{"compound": "Pd2GeSi", "space_group": "Pmn21", "method": "PBEsol", "atomic volume [Å³ per atom]": 15.2}
{"compound": "CuAu-type PtNi", "lab value": "Ni0.5Pt0.5 (alloy, Fm-3m): ordered moment 0.28 μB (for Ni, magnetic diffuse neutron scattering)", "method": "PBE", "degree of spin polarisation around E_F [%]": -42.24, "max. atomic spin moment m_s [Bohr magnetons]": 0.746}
{"compound": "Zn2SiO4", "space_group": "I-42d", "lab value": "Zn2SiO4 (willemite, R-3): band gap 5.4 eV", "method": "PBE+D3", "calculated maximum gap around the Fermi energy [eV]": 2.616, "calculated highest occupied to lowest unoccupied eigenvalue gap [eV]": 2.616}
{"compound": "aluminum nitride", "space_group": "Fm-3m", "system": "(110) surface, 10.0 Å slab", "lab value": "AlN (phase not stated): electron affinity 1.9 eV (clean surface, approximate)", "method": "LDA", "electron affinity (EA) [eV]": 3.57}
{"compound": "rutile tin dioxide", "system": "(001) surface, 8.0 Å slab", "method": "r2SCAN", "remark": "doubtful: it includes the strain energy of another functional's geometry", "surface energy σ [J m-2]": 2.30}
{"compound": "Ti3CN2", "space_group": "P-3m1", "system": "(10-10) surface, 10.5 Å slab", "method": "vdW-DF-cx", "DOS near E_F (about ±0.2 eV) [states/eV per atom]": 0.395}
{"compound": "ordered GaTe0.25Se0.25S0.5", "space_group": "Cm", "system": "nanosheet, 1 ML", "method": "r2SCAN+D3(BJ)", "remark": "doubtful", "VBM depth below vacuum [eV]": 5.75}
{"compound": "ordered InGa0.5Al0.5O3", "space_group": "P-6m2", "system": "Pb_In defect, 1 out of 6", "method": "PET-OMat-S (machine-learned potential)", "substitution energy E_sub [eV]": 2.43}
{"compound": "ordered Ba0.75Sr0.25ZrO3", "space_group": "Im-3m", "method": "PBE", "m_e* [m₀]": 0.51}
{"compound": "C14 YMg2", "space_group": "P63/mmc", "lab value": "a = 6.037 Å (MgZn2 type)", "method": "PBEsol", "length of lattice vector a [Å]": 6.005, "lattice constant c [Å]": 9.736}
{"compound": "w-BN", "space_group": "P63mc", "lab value": "a = 2.553, c = 4.228 Å (wurtzite, XRD), density 3.48 g/cm³ (wurtzite, 300 K)", "method": "r2SCAN", "length of lattice vector a [Å]": 2.547, "lattice constant c [Å]": 4.212, "crystallographic density D_x [g/cc]": 3.485, "average distance from each atom to its closest neighbor [Å]": 1.562, "shortest interatomic distance [Å]": 1.562}
{"compound": "ordered Ta0.25Nb0.75", "space_group": "Fm-3m", "system": "(110) surface, 4.6 Å slab", "method": "MACE-MPA-0 (machine-learned potential)", "surface energy σ [J m-2]": 2.07}